Simulation summary

rVV10 predicts that Ti₃Se₂ (No. 139) has a volume of 19.2 Å^3/atom. r²SCAN gives InB₂AsSb₂ (No. 156) a volume of 21.6 Å^3/atom. r²SCAN gives TaAl (P213) a volume of 17.1 Å^3/atom. DFT-LDA predicts that Rb₂AuCuSe₂ (No. 12) (uniaxial [001] strain of -1%) has a volume of 31.0 Å^3/atom. GGA-PBEsol predicts that TiMoCAs (No. 186) has a volume of 12.9 Å^3/atom. optB86b-vdW gives ordered Nb₂W₀.₅Mo₀.₅ (No. 164) a volume of 17.0 Å^3/atom. r2SCAN+rVV10 predicts that ordered Ba₀.₅Sr₀.₅PtNi (No. 44) has a volume of 18.6 Å^3/atom. HSE predicts that β-Nb₂C has a volume of 13.8 Å^3/atom. PET-OMAD-S (machine-learned potential) predicts that ordered Ge₀.₅Si₀.₅C (No. 115) ((001) biaxial strain, ε = -1.2%) has a volume of 10.9 Å^3/atom. When AlPO4 (P3121) is measured, the volume is 12.89 Å³/atom (diffraction). HSE predicts that cristobalite-type AlPO4 (I-4) has a volume of 16.0 Å^3/atom. MS-PBEl predicts that NbCdGa₂ (No. 123) has a volume of 16.9 Å^3/atom. r²SCAN gives WC-type HfS (No. 187) ((112̄0) biaxial strain, ε = +2.4%) a volume of 17.6 Å^3/atom.